rhombohedral rubidium hexafluoroarsenate (RbAsF6) [R-3, #148], free carriers (electrons) by HSE06 with spin–orbit coupling => S (600 K, doping 1e+18 cm⁻³) -556 μV K⁻¹, S (600 K, doping 1e+19 cm⁻³) -359 μV K⁻¹, S (600 K, doping 1e+20 cm⁻³) -174 μV K⁻¹, S (600 K, doping 1e+21 cm⁻³) -49 μV K⁻¹
cubic Ca3Rh2Ge3O12 [Ia-3d, #230] by r²SCAN => average on-site force constant of Ca 133 N/m, average on-site force constant of Rh 489 N/m, average on-site force constant of Ge 545 N/m, average on-site force constant of O 244 N/m
SrFeRuO6 [P312] by r2SCAN+U => E_hull 74 meV/atom, density 4.80 g/cm^3
rhombohedral NaNiAsO4 [R-3, #148] by r2SCAN+U => mass-specific isochoric heat capacity at 298 K 0.601 J g⁻¹ K⁻¹
CrVO4-type indium(III) phosphate, free holes by HSE06 with spin–orbit coupling => S (600 K, doping 1e+18 cm⁻³) 653 μV K⁻¹, S (600 K, doping 1e+19 cm⁻³) 456 μV K⁻¹, S (600 K, doping 1e+20 cm⁻³) 264 μV K⁻¹, S (600 K, doping 1e+21 cm⁻³) 121 μV K⁻¹
α-germanium monosulfide, at 300 kelvin by r2SCAN+rVV10 => cubic-to-harmonic force ratio in percent at classical thermal displacements 18, percentage contribution of four-phonon processes to the scattering of heat-carrying phonons 9, 100 × κC/(κP + κC) 3
rhombohedral Ta2Nb3Mo2 [R-3m, #166] by PBEsol with spin–orbit coupling => ħω_p,a 6.5 eV, plasma frequency ωp along c 6.1 eV
orthorhombic Ba2YAlS5 [Cmc21, #36], at 600 kelvin by r2SCAN+rVV10 => median group velocity of heat-carrying phonons along the direction of highest thermal conductivity 1.7 km/s, median heat-carrier lifetime in the most thermally conductive direction 4.1 ps
orthorhombic NaEuAsS4 [Ama2, #40] by r²SCAN => average volume per atom 24.1 Å³ per atom [experimental value: volume = 24.06 Å³/atom (100 K, diffraction)]
CsHoSiS4 [P212121], at 300 K by r2SCAN+rVV10 => lattice thermal conductivity κL in the a direction 1.0 W/mK, lattice thermal conductivity κl in the b direction 1.6 W/mK, κ_lat (c axis) 0.50 W/mK
B2CS [I-42d] by r²SCAN => average on-site force constant of B 325 N/m, average on-site force constant of C 450 N/m, average on-site force constant of S 359 N/m
tetragonal Y3Ni4B4C3 [I4/mmm, #139] by r²SCAN => root-mean-square displacement of Y along one axis at 0 K 0.035 Å, root-mean-square displacement of Ni along one axis at 0 K 0.038 Å, root-mean-square displacement of B along one axis at 0 K 0.059 Å, root-mean-square displacement of C along one axis at 0 K 0.055 Å
6H-perovskite Ba3LuRu2O9 by r2SCAN and HSE06 => static dielectric constant κ 23.5
In2S3 [Cm] by r2SCAN and r2SCAN+rVV10 => largest component of the Pockels tensor 20.1 pm/V, maximum electro-optic figure of merit n³r 391 pm/V, largest n³r divided by the dielectric constant along the field 9.74 pm/V
Sc2Te3 [C2/m], holes by r2SCAN with spin–orbit coupling (remark: The undoped crystal's own electrons and holes change the coefficient by 10 μV/K or more up to 10¹⁹ per cm³ at 300 K, up to 10²⁰ at 600 K and up to 10²⁰ at 900 K, and the second set's often at heavier doping and lower temperature too. Those values, of which some even have their sign reversed, hang on the overlap, and on giving electrons and holes the same relaxation time. r2SCAN can close a real gap. HSE06 gives these bands a gap of 0.22 eV) => maximum PF/τ at 300 K 2.6 ×10¹⁰ W/(m K² s), maximum PF/τ at 600 K 7.5 ×10¹⁰ W/(m K² s), maximum PF/τ at 900 K 14 ×10¹⁰ W/(m K² s)
rhombohedral CdInSbTe [R3m, #160] by r2SCAN+rVV10 and r2SCAN => elastic constant C11 72.5 GPa, elastic constant C12 31.7 GPa, elastic constant C13 27.7 GPa, elastic constant C33 78.0 GPa, elastic constant C44 15.3 GPa, elastic constant C14 -6.1 GPa